First-principles data

crystal  space group  case  theory  remark  result  measured
GeHfO4  P-3m1  P3m1 site ordering, fraction of unlike pairs = 25%  DFT-r2SCAN  -  E − E(P-6m2 ordering) 98.79 meV per atom  -
Si2GeC  Cm  +2% [010] uniaxial strain  MACE-MPA-0 (machine-learned potential)  doubtful: it relaxed to a cell whose proportions differ from the given one's by over 8%  elastic strain energy 1.766 meV per atom; uniaxial stress (tension positive) 1.841 GPa  -
Sr6CN2S  P4/mmm  -  DFT-PBEsol  -  formation energy per atom -0.36 eV atom⁻¹  -
rock-salt InN  -  -  DFT-r2SCAN  -  bulk elastic modulus 186 GPa  bulk modulus = 170 GPa
orthorhombic Ca2Si  Pnma  sheared by +3.6% between the [100] and [010] axes  DFT-r2SCAN  -  elastic strain energy 3.959 meV per atom; shear stress 1.279 GPa  -
ZrMoN2  P-6m2  -  revPBE  doubtful: it includes the strain energy of another functional's geometry  formation energy per atom -0.78 eV atom⁻¹  -
ScAl3O6  R3  -1.5% biaxial strain in the (0001) plane  rigid-ion Morse (force field)  -  elastic strain energy 7.017 meV per atom; ⟨σ∥⟩ (tension positive) -8.276 GPa  -
Ta3Co8Al  R3m  -  DFT-PBE  -  net spin moment 0.29 μB/atom  -
WMoN  I41md  -1% [110] uniaxial strain  DFT-PBEsol  -  average lateral strain 0.339 %  -
gamma-Ge3N4  Fd-3m  -1% uniaxial strain along [110]  DFT-PBE  -  calculated energy gap 1.87 eV  -
Sn4C3Ge  P3m1  -0.75% biaxial strain in the (11-20) plane  PW91  -  density of states within about 0.2 eV of the Fermi energy 0.221 states/eV per atom; elastic strain energy 0.787 meV per atom; ⟨σ∥⟩ (tension positive) -1.026 GPa  -
Zn5Se4Te  I-4m2  -  PET-MAD-S 1.6 (machine-learned potential)  -  formation energy per atom -0.80 eV atom⁻¹  -
HfNb2TiC4  C2/m  -0.5% biaxial strain parallel to (100)  DFT (LDA)  -  density of states within about 0.2 eV of the Fermi energy 0.313 states/eV per atom; elastic strain energy 1.040 meV per atom; ⟨σ∥⟩ (tension positive) -3.098 GPa  -
PtSeTe  P3m1  -  rVV10  -  total DOS at the Fermi energy 0.371 states/eV per atom  -
L12 NiAu3  Pm-3m  -  EAM (force field)  -  Hill shear modulus 38.74 GPa; aggregate Young's modulus Y (VRH) 107.8 GPa; stiffness matrix element C11 193.6 GPa; stiffness matrix element C12 149.8 GPa; stiffness matrix element C44 56.78 GPa; ν (Hill average) 0.391  -
ZrO2  Pbcn  -  DFT-PBEsol  -  lowest zone-centre optic mode frequency (negative when imaginary) 89.82 1/cm; one-third of the trace of the high-frequency dielectric tensor 5.174; n∞ (orientational average) 2.275  ZrO2 (phase not stated): electronic permittivity = 4.8 (from refractive index squared), refractive index = 2.05
GeSi11  Cm  -  optB88-vdW  -  calculated energy gap 0.67 eV  -
Ni3Bi2PtO8  P-1  -  PBE+U  -  formation energy per atom -1.22 eV atom⁻¹  -
rock-salt ScN  Fm-3m  at 15 GPa  DFT-r2SCAN  -  cell parameter a 4.417 Å; density 4.544 g/cm³; mean nearest-neighbour distance 2.209 Å; shortest N–neighbor distance in the first coordination shell 2.209 Å; longest N–X distance (X = first-shell neighbor) 2.209 Å; change in cell volume -6.035 %  ScN (Fm-3m) at ambient pressure: density = 4.2 g/cm³; ScN (rocksalt, Fm-3m) at ambient pressure: a = 4.502 Å
rock-salt TiN  -  +2% biaxial strain parallel to (110)  LDA (VWN)  -  density of states within about 0.2 eV of the Fermi energy 0.423 states/eV per atom; mean Fermi velocity ⟨vF⟩ 6.957 10⁵ m/s  -
Sr2NBr  R-3m  -  HSE06@PBE  -  calculated energy gap 2.82 eV  -
alpha-Li2O  -  -  GLLB-SC  doubtful  me* 0.58 m₀  -
Cs2KInI6  Fm-3m  -2.4% biaxial strain parallel to (001)  DFT-PBE  -  average volume per atom 46.3 A^3/atom  -
Ga4TeSeS2  -  2D sheet, in-plane strain: +4%, biaxial  PBEsol+D3(BJ)  -  calculated smallest direct gap 1.349 eV  -